With r2SCANh, we obtain for spinel Si₃N₄ (geometry: r2SCAN) a calculated bandgap energy of 4.77 eV. Experiment gives it a band gap of 4.8 eV (cubic spinel, powder, soft X-ray absorption and emission spectroscopy).

Calculations on KIn(TeO₃)₂ (space group Pnma) with HSE06 yield a unit-cell edge length a of 13.492 Å, a unit-cell parameter b of 5.837 Å and a unit cell dimension c of 8.535 Å. Measurements on KIn(TeO3)2 (Pnma) find a = 13.304, b = 5.834, c = 8.251 Å (298 K, diffraction, on the paper's own axes).

With BLYP, we obtain for filled skutterudite CeFe4P12 (space group Im-3) a cell volume per atom of 14.8 Å³ per atom.

Calculations on HoPO₄ (space group I4₁/amd) with BLYP yield a ΔHf of -3.07 eV per atom. When it is measured, the formation enthalpy is -3.406 eV/atom (powder, 298.15 K, oxide-melt solution calorimetry).

With PBEsol, we obtain for berthierite (FeSb₂S₄) a cell volume per atom of 18.9 Å³ per atom. In the lab, it shows a volume of 21.65 Å³/atom (diffraction).

Calculations on FeSi-type PdGa with PBE yield a cell volume per atom of 15.3 Å³ per atom. Experimentally, it has a volume of 14.68 Å³/atom (295 K, diffraction).

With LAK, we obtain for iridarsenite (IrAs₂) (geometry: r2SCAN) a calculated bandgap energy of 1.01 eV. In experiments on it, the optical gap is 1.0 eV (298 K, approximate).

With PBEsol, we obtain for CsCu₂I₃ (space group Cmcm) a cell volume per atom of 33.4 Å³ per atom. Measurements on it find a volume of 34.94 Å³/atom (diffraction).

With PBE+D3, we obtain for FeB-type YPt a unit-cell edge length a of 6.935 Å, a unit-cell parameter b of 4.499 Å and a unit cell dimension c of 5.520 Å.

With RPBE, we obtain for cubic KNbO₃ an incompressibility of 163 GPa. When KNbO3 (perovskite, Amm2) is measured, the bulk modulus is 138 GPa.

Calculations on CdI2-type TiCl₂ with HSE06 yield a cell volume per atom of 26.7 Å³ per atom.

With r2SCAN+rVV10, we obtain for skutterudite CoP₃ a ΔHf of -0.53 eV per atom. Measurements on it find a formation enthalpy of -204.7 kJ/mol, or -0.5304 eV/atom (298 K, relative to white phosphorus).

Calculations on CsMnBr₃ (space group P6₃/mmc) with HSE06+D3 yield a spin magnetic moment of Mn of 4.52 μB. Experimentally, it has an ordered moment of 3.3 μB (for Mn, neutron diffraction).

With HSE06+D3, we obtain for cubic Hf₃N₄ a calculated smallest direct band-gap energy Eg,dir of 1.99 eV. When it is measured, the band gap is 1.8 eV (at an unstated temperature, by x-ray absorption and emission).

Calculations on clausthalite (PbSe) with rVV10 yield a stiffness matrix element C33 of 121 GPa, a stiffness matrix element C44 of 16.5 GPa and a stiffness matrix element C66 of 16.5 GPa. As measured, it has a C44 of 15.53 GPa (cubic, single crystal, 298 K).

Calculations on BaHgS₂ (space group Pmc2₁) with PBE+D3 yield a ΔHf of -1.25 eV per atom.